[PBE] ZrTaGe2 [Pmmm]: B_0 = 130 GPa
[CHGNet 0.3.0+D3(BJ) (machine-learned potential)] marcasite-type OsP2 [Pnnm]: cell volume per atom = 14.4 Å^3/atom; vs experiment: volume 14.45 Å³/atom (120 K, diffraction)
[PBEsol+D3] MgZnO2 [R-3m], +1% uniaxial strain along [11-20]: cell volume per atom = 9.5 Å^3/atom
[PBE] Ti2CoNiSi2 [P21/m]: cell volume per atom = 13.1 Å^3/atom
[WC] LaFe3Sn2 [P6/mmm]: calculated electronic band gap = 0.00 eV
[PBE] Ag2BrI [C2/m], +1.2% shear strain between [010] and [100]: average electron effective mass = 0.18 m0
[PBE] CuAu-ordered Ga2AsP, on the lattice of Al2AsP (remark: doubtful): mean high-frequency relative permittivity = 12.83, long-wavelength index of refraction (isotropic average) = 3.582
[PBE] CuInAl [F-43m], on the lattice of AuInAl: near-Fermi-level density of states (DOS, window half-width ≈ 0.2 eV) = 0.383 states/eV per atom, Fermi velocity averaged over the Fermi surface = 11.38 10⁵ m/s
[PBEsol] In2GaAlN4 [Pm], +2% uniaxial strain along [001], other dimensions held: calculated electronic band gap = 0.56 eV
[PBE] RuAl2 [I4/mmm], +1% uniaxial strain along [100]: cell volume per atom = 14.1 Å^3/atom
[PBEsol] Fe2CoPd2Ni [Amm2], +3% uniaxial strain along [010], other dimensions held: calculated electronic band gap = 0.00 eV
[rev-vdW-DF2] CuGeO2 [Cmc21]: cell volume per atom = 11.7 Å^3/atom
[HSEsol] Y2ScIn3N6 [C2], +2.4% uniaxial strain along [001]: calculated electronic band gap = 2.16 eV
[Tersoff (force field)] Si-XII: elastic stiffness c44 = 29.80 GPa, ν (Hill average) = 0.308, empirical-model Hv = 6.049 GPa, longitudinal sound velocity v_l (polycrystalline) = 7.508 km s⁻¹, v_t (polycrystal) = 3.953 km s⁻¹, θ_D from the mean sound velocity = 500.4 K; vs experiment: Si (Fd-3m): Poisson's ratio 0.22 (polycrystal, polysilicon), microindentation hardness 11.27 GPa, longitudinal speed of sound 9.05 km/s, transverse speed of sound 5.33 km/s, Debye temperature 649 K (0 K, from elastic constants)
[MACE-MPA-0 (machine-learned potential)] HfWO4 [Cmmm] (remark: doubtful: it relaxed to a cell whose proportions differ from the given one's by over 8%): cell volume per atom = 12.7 Å^3/atom
[PET-OMat-S+D3(BJ) (machine-learned potential)] Sc2GaAl2Sb5 [Cc]: E_f = -0.14 eV per atom
[MACE-MPA-0+D3(BJ) (machine-learned potential)] H4SnN2F2 [C2/m]: cell volume per atom = 9.6 Å^3/atom; vs experiment: volume 9.46 Å³/atom (293 K, diffraction)
[PET-OMat-S (machine-learned potential)] MoSiC2 [P3m1], -1.5% uniaxial strain along [0001]: strain energy per atom = 2.969 meV/atom, longitudinal stress in uniaxial tension (+) or compression (−) = -5.191 GPa
[r2SCAN] WNbCN [R3m] (remark: doubtful: it includes the strain energy of another functional's geometry): E_f = -0.44 eV per atom
[PBE] Cs4BiTaF12 [P-3m1], -3% uniaxial strain along [1-100]: cell length a = 6.584 Å, D_calc = 4.529 g/cm3, mean nearest-neighbour (NN) spacing = 2.295 Å, minimum first-shell distance around Cs = 2.834 Å, longest Cs bond length in the first coordination shell = 3.391 Å, mean transverse strain ε_trans = 1.011 %
[WC] NiTa2 [Fm-3m], +1.6% uniaxial strain along [001], other dimensions held: near-Fermi-level density of states (DOS, window half-width ≈ 0.2 eV) = 1.243 states/eV per atom
[PBE] MoO3, freestanding sheet, -1.6% biaxial strain in its plane: electron affinity (EA) = 6.75 eV
[r2SCAN] Ba3Al2Si2 [Immm]: cell length a = 4.309 Å, unit cell dimension b = 5.141 Å, c = 19.95 Å, D_calc = 3.923 g/cm3, mean nearest-neighbour (NN) spacing = 2.971 Å, minimum first-shell distance around Ba = 3.507 Å; vs experiment: a = 4.204, b = 5.081, c = 19.57 Å (diffraction, on the paper's own axes)
[GW (G0W0@LDA)] NaCl-type NaI, -1.2% biaxial strain in the (001) plane: calculated electronic band gap = 5.70 eV; vs experiment: unstrained NaI (rock salt, Fm-3m): band gap 5.9 eV (mostly low-temperature values)